DFT results

At the DFT-r2SCAN level, Ba2ZrTiO6 in Fm-3m (-1% uniaxial strain along [111]) shows a computed E_gap of 2.78 eV. Experimentally, unstrained Ba2ZrTiO6 (alloy, Pm-3m) has a band gap of 3.3 eV (diffuse reflectance). At the HSE06@PBE level, BaSr3Si4N8 in Cm (+3% biaxial strain in the (001) plane, other dimensions held) shows a computed E_gap of 3.70 eV. At the DFT-PBEsol level, CuHfP3Ti in Pmm2, #25 shows a computed E_gap of 0.00 eV. At the MS2 level, Nb2O10PTa in Pm, #6 shows a computed E_gap of 1.88 eV. According to HSE06@PBE, alpha-germanium telluride (+0.75% biaxial strain in the (0001) plane) has a computed E_gap of 0.72 eV. Experiment gives unstrained GeTe (R3m) an optical gap of 0.5 eV. According to DFT-PBEsol, Fe2MnNi5Pd4 in Pmm2, #25 has a computed E_gap of 0.00 eV. At the MS2 level, ordered Ta0.25Nb0.75P in Pmm2, #25 shows a computed E_gap of 0.00 eV. According to HSE06@PBE, Li3Bi in P63/mmc has a computed E_gap of 0.88 eV. Experimentally, Li3Bi (Fm-3m) has a band gap of 0.7 eV (thermal gap). At the PBE+D3(BJ) level, As2F4GeMo in Amm2, #38 shows a computed E_gap of 0.83 eV. At the HSE06@PBE level, monoclinic zirconia (+2.25% biaxial strain in the (001) plane, other dimensions held) shows a computed E_gap of 5.56 eV. Measurements on unstrained ZrO2 (P21/c) find a band gap of 5.5 eV. At the DFT-HSE06 level, tausonite (strontium titanate) shows a computed E_gap of 3.33 eV. Experimentally, it has a band gap of 3.2 eV (powder, photoelectrochemical photocurrent spectrum). At the MS2 level, MoO6Te in P4mm, #99 shows a computed E_gap of 0.64 eV.